Simulation summary

DFT (PBEsol) predicts that CoFe in Cmmm has an a of 2.782 Å, a length of lattice vector b of 3.989 Å, a lattice parameter c of 3.944 Å, a crystal density of 8.710 g/cm3, an average nearest-neighbor distance of 2.413 Å and a smallest interatomic separation of 2.413 Å. Experimentally, CoFe (wairauite, Pm-3m) has a density of 8.23 g/cm³ (calculated from X-ray cell).
DFT (PBE) gives the point defect Mg_Sb in layered perovskite Cs3Sb2Br9 (25% Mg) an a of 8.032 Å, a lattice parameter c of 9.927 Å, a mean distance between the dopant and its 6 nearest neighbours of 2.829 Å and a ΔV_atom/V_atom of -2.875 %.
DFT (PBEsol) gives the point defect P_Si (next to 2 Ge and 2 Si) in SiGe in I-4m2 (1 in 15) an a of 3.919 Å, a lattice parameter c of 16.56 Å, a mean distance between the dopant and its 4 nearest neighbours of 2.376 Å and a ΔV_atom/V_atom of -0.531 %.
r2SCAN meta-GGA predicts that the point defect N_O in AuInO2 in R-3m (12.5% N) has an a of 3.311 Å, a lattice parameter c of 18.65 Å, a mean distance between the dopant and its 4 nearest neighbours of 2.123 Å and a ΔV_atom/V_atom of -0.395 %.
DFT (PBE) predicts that ZrTa4C5 in R-3m has an a of 3.194 Å and a lattice parameter c of 39.17 Å.
r2SCAN+D3(BJ) gives W2Mo2Se3Te5 in Pm an a of 6.138 Å, a length of lattice vector b of 3.416 Å and a lattice parameter c of 13.76 Å.
DFT (PBEsol) gives Hf substituting for Zr in Zr2CN in R-3m (1 in 14) an a of 3.260 Å, a lattice parameter c of 15.99 Å, a mean distance between the dopant and its 6 nearest neighbours of 2.284 Å and a ΔV_atom/V_atom of -0.293 %.
rev-vdW-DF2 gives C in Fmmm an a of 2.469 Å, a length of lattice vector b of 4.273 Å, a lattice parameter c of 6.656 Å, a crystal density of 2.272 g/cm3, an average nearest-neighbor distance of 1.425 Å and a mean interlayer distance of 3.328 Å. Experimentally, C (Fmmm) has a = 2.456, b = 4.254, c = 6.696 Å (diffraction, on the paper's own axes). Experimentally, C (phase not stated) has a density of 3.5 g/cm³ (293 K, higher of two allotrope values).
DFT (PBE) predicts that CsCl-type CoGa has an a of 2.883 Å. Experiment gives it a = 2.87 Å (CsCl (B2) type).
PBE+D3(BJ) gives ZrSeTe in P-6m2 an a of 3.754 Å and a lattice parameter c of 13.08 Å.
DFT (PBEsol) predicts that Cl substituting for N (site 3 of 4) in WMoN2 in P3m1 (1 in 16) has an a of 2.855 Å, a lattice parameter c of 11.54 Å, a mean distance between the dopant and its 6 nearest neighbours of 2.316 Å and a ΔV_atom/V_atom of 2.841 %.
rev-vdW-DF2 predicts that the point defect P_S (next to 3 Ge) in SnGeS4 in P-3m1 (1 in 16) has an a of 3.595 Å, a lattice parameter c of 11.31 Å, a mean distance between the dopant and its 3 nearest neighbours of 2.441 Å and a ΔV_atom/V_atom of -1.150 %.
r2SCAN meta-GGA predicts that TaNbRu6 in P4/mmm has an a of 3.875 Å and a lattice parameter c of 7.757 Å.
DFT (PBEsol) gives the point defect Bi_Ta (3-fold site) in TaTiN2 in P-6 (11.1% Bi) an a of 5.169 Å, a lattice parameter c of 5.650 Å, a mean distance between the dopant and its 3 nearest neighbours of 2.353 Å and a ΔV_atom/V_atom of 1.798 %.
DFT (PBEsol) gives CdHgZn2S4 in R3m an a of 3.949 Å and a lattice parameter c of 39.21 Å.
DFT (PBEsol) gives Ir4Pt in I4/m an a of 6.088 Å, a lattice parameter c of 3.847 Å, a crystal density of 22.45 g/cm3, an average nearest-neighbor distance of 2.695 Å and a smallest interatomic separation of 2.687 Å.
r2SCAN meta-GGA gives Ag substituting for Rh in Ti2Rh in I4/mcm (25% Ag) an a of 6.130 Å, a lattice parameter c of 5.322 Å, a mean distance between the dopant and its 10 nearest neighbours of 2.712 Å and a ΔV_atom/V_atom of 0.868 %.
rVV10 gives AlBN2 in P-6m2 an a of 2.883 Å, a crystal density of 2.304 g/cm3, an average nearest-neighbor distance of 1.664 Å, an average distance between B and its 3 nearest neighbours of 1.664 Å and an average distance between Al and its 3 nearest neighbours of 1.664 Å.
r2SCAN meta-GGA predicts that delafossite CuGaO2 has an a of 2.966 Å, a lattice parameter c of 17.15 Å, a crystal density of 6.302 g/cm3, an average nearest-neighbor distance of 1.884 Å and a smallest interatomic separation of 1.850 Å. Experimentally, it has a = 2.977, c = 17.171 Å (delafossite) and a density of 6.034 g/cm³ (X-ray).
DFT (PBEsol) predicts that Mg4SnGe in P4/mmm has an a of 4.620 Å and a lattice parameter c of 6.583 Å.
DFT (PBEsol) gives the point defect Nb_Mo in K3Mo2O7I in P6_3/mmc (1 in 4) an a of 6.156 Å, a lattice parameter c of 15.52 Å, a mean distance between the dopant and its 4 nearest neighbours of 1.863 Å and a ΔV_atom/V_atom of 0.822 %.
DFT (PBE) gives the point defect P_B in TiB in Pnma (1 in 16) an a of 6.152 Å, a length of lattice vector b of 3.071 Å, a lattice parameter c of 4.586 Å, a mean distance between the dopant and its 2 nearest neighbours of 2.002 Å and a ΔV_atom/V_atom of 1.630 %.
DFT (PBE) predicts that Y2C electride has an a of 3.599 Å, a lattice parameter c of 18.38 Å, a crystal density of 4.586 g/cm3, an average nearest-neighbor distance of 2.475 Å and a smallest interatomic separation of 2.475 Å. As measured, it has a = 3.617, c = 17.96 Å (anti-CdCl2 type).
DFT (PBEsol) gives the point defect Ti_Sc in double perovskite Cs2NaScCl6 in Fm-3m (1 in 4) an a of 10.38 Å, a mean distance between the dopant and its 6 nearest neighbours of 2.414 Å and a ΔV_atom/V_atom of -0.756 %.
DFT (PBEsol) predicts that the point defect Cl_S in Pb2SSe in P4/mmm (1 in 8) has an a of 4.259 Å, a lattice parameter c of 6.025 Å, a mean distance between the dopant and its 6 nearest neighbours of 3.154 Å and a ΔV_atom/V_atom of 0.779 %.
DFT (PBEsol) predicts that ScTaFe in Fmmm has an a of 5.417 Å, a length of lattice vector b of 8.214 Å, a lattice parameter c of 8.872 Å, a crystal density of 9.481 g/cm3, an average nearest-neighbor distance of 2.585 Å and a smallest interatomic separation of 2.545 Å.
PBE+D3(BJ) predicts that H2CdO2 in P-3m1 (under -1.6% of biaxial strain in the (0001) plane (on the ordered crystal's own axes)) has an a of 3.496 Å and a lattice parameter c of 4.645 Å. Experimentally, unstrained H2CdO2 (brucite, P-3m1) has a = 3.47 Å.
DFT (PBE) predicts that the point defect Te_Se (site 2 of 2) in KSbSe2 in P2/c (1 in 16) has an a of 6.677 Å, a length of lattice vector b of 6.692 Å, a lattice parameter c of 13.57 Å, a mean separation between the doped site and its nearest neighbour (NN) of 2.823 Å and a ΔV_atom/V_atom of 1.324 %.
DFT (PBE) predicts that the point defect Mg_Li in Li2CdMn3O8 in R-3m (1 in 4) has an a of 5.807 Å, a lattice parameter c of 16.29 Å, a mean distance between the dopant and its 3 nearest neighbours of 1.976 Å and a ΔV_atom/V_atom of -1.283 %.
DFT (PBE) gives Cu3TeS3Cl in R3m (under +0.8% of biaxial strain in the (0001) plane) an a of 7.497 Å and a lattice parameter c of 10.26 Å. In the lab, unstrained Cu3TeS3Cl (R3m) shows a = 7.35, c = 10.387 Å (diffraction).
r2SCAN+D3(BJ) gives the point defect P_O in montroydite (HgO) (1 in 16) an a of 6.709 Å, a length of lattice vector b of 5.516 Å, a lattice parameter c of 3.611 Å, a mean distance between the dopant and its 2 nearest neighbours of 2.333 Å and a ΔV_atom/V_atom of 2.780 %.
DFT (PBEsol) gives a (010)-cut slab of FeCoB2 (about 8 Å thick (on the ordered crystal's own axes)) an a of 3.007 Å, a length of lattice vector b of 5.191 Å, an average nearest-neighbor distance of 1.912 Å and a thickness between the outermost atoms of 6.725 Å.